Simulation summary

## K₂CuVS₄ (Fddd)
DFT-PBEsol results
cell volume per atom: 24 Å3/atom

## HfZr₅P₆ (C2/m), Ta_Zr defect (site 3 of 3), site fraction 1/15
r2SCAN+SOC results
electronic DOS in a window of about ±0.4 eV centered on the Fermi energy: 0.496 states/eV per atom

## ordered Sn₀.₅Si₀.₅O₂ (Cmmm), Ge_Si defect, site fraction 1/4
DFT-HSE06 results
substitutional energy: 2.7 eV

## Sc₄WRu₅ (110) surface (P4/mmm), film thickness 6.6 Å
HISS results
remark: doubtful
electronic DOS in a window of about ±0.2 eV centered on the Fermi energy: 0.609 states/eV per atom

## TiO2-II (Pbcn), P substituting for Ti, 1 in 16
DFT (LDA) results
calculated maximum bandgap in the neighbourhood of the Fermi energy: 2.308 eV
calculated gap between the highest occupied and lowest unoccupied levels: 0.000 eV
observed: TiO2 (Pbcn): band gap 3.18 eV (powder, nanostructure, valence-loss EELS and UV-VIS diffuse reflectance)

## Pt2Si3 (P63/mmc)
DFT-r2SCAN results
a: 3.909 Å
c: 12.01 Å
observed: Pt2Si3 (P63/mmc): a = 3.841, c = 11.924 Å (film, X-ray diffraction)

## Cu₂Al₂S₃Te (C2)
DFT-r2SCAN results
average electron effective mass: 0.27 mₑ

## MgIn2SnAs4 (I-42m), Zn substituting for Mg, 1 in 4
DFT-r2SCAN results
substitutional energy: 0.7 eV

## In₄AlPAs₄ (100) surface (I-4m2), film thickness 6.3 Å
DFT-HSE06 results
calculated E_gap: 0.9 eV

## Al2NP (Pmc21), (110) surface, 15.1 Å film
DFT (LDA) results
CBM depth below vacuum: 4.1 eV

## Ru3Co (P63/mmc), (10-10) surface, 9.1 Å film
mBEEF results
remark: doubtful
work function: 4.9 eV

## NbMo5CN5 (Pm)
DFT-PBEsol results
cell volume per atom: 10 Å3/atom

## CuAgTlAlS₄ (I-4)
DFT-HSE06 results
cell volume per atom: 22 Å3/atom

## FrRbMnF₅ (Pmmm)
r2SCAN+rVV10 results
maximum site-projected spin moment: 3.405 μ_B

## Au₃Ag₂ (110) surface (I4/mmm), film thickness 6.1 Å
DFT-r2SCAN results
work function: 4.8 eV

## V₂FeGa (110) surface (Ama2), film thickness 9.3 Å
PET-OMat-S (machine-learned potential) results
surface energy σ: 2.2 J/m^2

## CaPdPtGe₂ (I-4m2)
DFT-PBEsol results
compression modulus: 102 GPa

## ScAuSnS₂Se (010) surface (Cmcm), film thickness 21.0 Å
DFT-HSE06 results
CBM depth below vacuum: 3.7 eV

## Ag₃Cu₂ (101) surface (P4/nmm), film thickness 11.2 Å
DFT-HSE06 results
work function: 4.1 eV

## Ba₄Ag₂Ga (R-3m), V_Ba⁰ defect (13-fold site), 28-atom simulation cell, with respect to the elemental phases
MACE-MPA-0 (machine-learned potential) results
energy of formation: 1.4 eV

## BiTeO₃I (P2₁/c), Sn_Bi defect, site fraction 1/4
ωB97X results
remark: doubtful
calculated maximum bandgap in the neighbourhood of the Fermi energy: 5.312 eV

## InClBr₂ (P1), 2D form, N = 2 layers
rVV10 results
cleavage energy E_cl: 0.2 J/m^2

## tetragonal lead titanate (P4mm)
DFT-r2SCAN results
compression modulus: 70 GPa
observed: bulk modulus 88 GPa (tetragonal perovskite, single crystal, Brillouin light scattering)

## GdTlSe₂ (11-20) surface (R-3m), film thickness 8.3 Å
HSEsol results
remark: doubtful: it includes the strain energy of another functional's geometry
surface energy σ: 0.6 J/m^2